According to r2SCAN, Hf2ZrGe2 (space group P4/mbm) has a G-modulus of 89 GPa and a Young's modulus E of 220 GPa. According to r2SCAN+U, rhodonite (MnSiO<sub>3</sub>) (space group P-1, triclinic) has a G-modulus of 45 GPa and a Young's modulus E of 118 GPa. At the r2SCAN+rVV10 level, Sc2BiTe (space group P-6m2) shows a G-modulus of 40 GPa and a Young's modulus E of 101 GPa. At the PBEsol level, Sc<sub>4</sub>V<sub>23</sub>FeGe<sub>24</sub> (space group C2, monoclinic) shows a G-modulus of 108 GPa and a Young's modulus E of 264 GPa. At the r2SCAN+rVV10 level, BiIrS (space group P213) shows a G-modulus of 84 GPa and a Young's modulus E of 211 GPa. According to r2SCAN+rVV10, Te3SeO8 (space group P-1) has a G-modulus of 21 GPa and a Young's modulus E of 55 GPa. At the r2SCAN level, Ho<sub>6</sub>Cu<sub>2</sub>In (space group Immm, orthorhombic) shows a G-modulus of 27 GPa and a Young's modulus E of 71 GPa. According to r2SCAN, PaZnGe<sub>2</sub> (space group P4/mmm, tetragonal) has a G-modulus of 60 GPa and a Young's modulus E of 153 GPa. At the r2SCAN level, MnSi<sub>17</sub>N<sub>24</sub> (space group Pm, monoclinic) shows a G-modulus of 112 GPa and a Young's modulus E of 292 GPa. According to r2SCAN+rVV10, KNd2NbO6 (space group C2/m) has a G-modulus of 54 GPa and a Young's modulus E of 140 GPa. According to r2SCAN, V<sub>4</sub>BC<sub>2</sub> (space group Cmcm, orthorhombic) has a G-modulus of 164 GPa and a Young's modulus E of 410 GPa. According to r2SCAN, K24Ag7InF48 (space group P-1) has a G-modulus of 15 GPa and a Young's modulus E of 40 GPa. According to LDA, L12 ScAl<sub>3</sub> has a G-modulus of 80 GPa and a Young's modulus E of 188 GPa. As measured, ScAl3 (Pm-3m) has a shear modulus of 68.4 GPa (polycrystal, ultrasonic pulse echo) and a Young's modulus of 166 GPa (L1_2, 298 K). According to r2SCAN, NaAg<sub>2</sub>CuTe<sub>2</sub> (space group R3m, rhombohedral) has a G-modulus of 14 GPa and a Young's modulus E of 36 GPa. According to r2SCAN, barium tetragermanate-type BaSi<sub>4</sub>O<sub>9</sub> (space group P321, trigonal) has a G-modulus of 74 GPa and a Young's modulus E of 186 GPa. According to r2SCAN, Zr<sub>3</sub>Co<sub>4</sub>Ge<sub>4</sub> (space group Immm, orthorhombic) has a G-modulus of 92 GPa and a Young's modulus E of 229 GPa. At the r2SCAN level, γ-Mg<sub>2</sub>GeO<sub>4</sub> shows a G-modulus of 109 GPa and a Young's modulus E of 272 GPa. Experimentally, it has a shear modulus of 110 GPa (spinel, single crystal, 298 K). According to r2SCAN, MgCoSi2 (space group Cmcm) has a G-modulus of 72 GPa and a Young's modulus E of 179 GPa. At the r2SCAN level, Au7CdAl2 (space group I4/mmm) shows a G-modulus of 23 GPa and a Young's modulus E of 65 GPa. According to r2SCAN, HfTiRu<sub>2</sub> (space group P4/mmm, tetragonal) has a G-modulus of 109 GPa and a Young's modulus E of 280 GPa. At the r2SCAN level, SrLaAgS<sub>3</sub> (space group Pnma, orthorhombic) shows a G-modulus of 29 GPa and a Young's modulus E of 76 GPa. At the r2SCAN level, γ′-TiCo<sub>3</sub> shows a G-modulus of 63 GPa and a Young's modulus E of 172 GPa. At the r2SCAN level, Cd<sub>2</sub>P<sub>2</sub>O<sub>7</sub> (space group C2/c, monoclinic) shows a G-modulus of 43 GPa and a Young's modulus E of 114 GPa. At the r2SCAN level, ErZn<sub>12</sub> (space group I4/mmm, tetragonal) shows a G-modulus of 62 GPa and a Young's modulus E of 154 GPa. At the r2SCAN level, SrMo<sub>6</sub>Te<sub>6</sub> (space group P-6, hexagonal) shows a G-modulus of 24 GPa and a Young's modulus E of 59 GPa. At the r2SCAN level, Gd<sub>2</sub>Re<sub>3</sub>Os (space group P6<sub>3</sub>/mmc, hexagonal) shows a G-modulus of 43 GPa and a Young's modulus E of 122 GPa. According to r2SCAN, Hf2Ge (space group P-62m) has a G-modulus of 85 GPa and a Young's modulus E of 212 GPa. According to r2SCAN, Mn<sub>3</sub>Pd<sub>9</sub>Ga<sub>3</sub>Al (space group P4/mmm, tetragonal) has a G-modulus of 51 GPa and a Young's modulus E of 138 GPa. According to r2SCAN+rVV10, ThB<sub>4</sub> (space group P4/mbm, tetragonal) has a G-modulus of 190 GPa and a Young's modulus E of 437 GPa. In the lab, it shows a Young's modulus of 148 GPa (ThB4 type). At the r2SCAN+rVV10 level, LiAgV<sub>2</sub>O<sub>4</sub>F<sub>4</sub> (space group P2/c, monoclinic) shows a G-modulus of 32 GPa and a Young's modulus E of 84 GPa. According to r2SCAN, Sc<sub>20</sub>O<sub>19</sub> (space group I4/m, tetragonal) has a G-modulus of 106 GPa and a Young's modulus E of 265 GPa. According to LDA, Ta<sub>3</sub>Al (space group Cmcm, orthorhombic) has a G-modulus of 79 GPa and a Young's modulus E of 210 GPa.